Crystal, Symmetry, measured, Theory, Result
Y2Ni3Ge2, C2/m, -, r²SCAN, states at the Fermi level 0.53 per eV per atom
monoclinic methyl cyanide, P21/c, "C2H3N (P21/c): refractive index = 1.459 (film, at 670 nm, 140 K, two-laser interferometry)", r2SCAN+rVV10 shifted to the HSE06 gap, refractive index at long wavelengths 1.59; electronic permittivity 2.51; refractive index at 589 nm 1.60; birefringence at long wavelengths 0.210; birefringence at 589 nm 0.221; Abbe number 56